First-principles data

Crystal & Symmetry & Case & Method & Remark & Result & experimental value \\
\hline
Zn$_{2}$GeO$_{4}$ (zinc germanate) & I-42d, No. 122 & pressurized to 9 GPa & DFT (PBEsol) & without LO-TO splitting & top optical phonon 767 cm⁻¹ & Zn2GeO4 (R-3) at ambient pressure: highest zone-centre phonon 802 cm⁻¹ (micro-Raman) \\
Ag$_{2}$MgSSe$_{3}$Sn & Cm, No. 8 & - & HSE06 hybrid DFT & - & theoretical smallest direct gap 1.159 eV & - \\
Cl$_{2}$CsCu & P4/nmm, No. 129 & - & LAK & - & mean electron mass 0.34 electron masses & - \\
CsRbAuBi & Ama2 & - & DFT (PBEsol) & - & lowest optical phonon at the zone centre (negative if imaginary) 25.09 cm⁻¹ & - \\
phi-AgIn$_{2}$ & - & -4.5% isotropic strain within the (110) plane & HSE06 hybrid DFT & without LO-TO splitting & top optical phonon 221 cm⁻¹ & - \\
Al$_{3}$AsNP & Imm2, No. 44 & +1% [010] uniaxial strain & DFT (PBEsol) & - & lowest optical phonon at the zone centre (negative if imaginary) 96.89 cm⁻¹; mean lattice thermal conductivity at 300 K 19.10 W/(m K); mean lattice thermal conductivity at 300 K with a single isotope of each element 19.10 W/(m K) & - \\
Cr3Al & Pm-3n & - & HSEsol & - & theoretical band gap 0.0 eV & - \\
AlMgPSe & R3m, No. 160 & - & DFT (PBEsol) & - & hole mass (harmonic mean over directions) 0.375 m_e; shear modulus (Hill average) 26.62 GPa; Young's modulus (Hill average) 70.21 GPa; elastic constant C11 109.4 GPa; elastic constant C12 44.34 GPa & - \\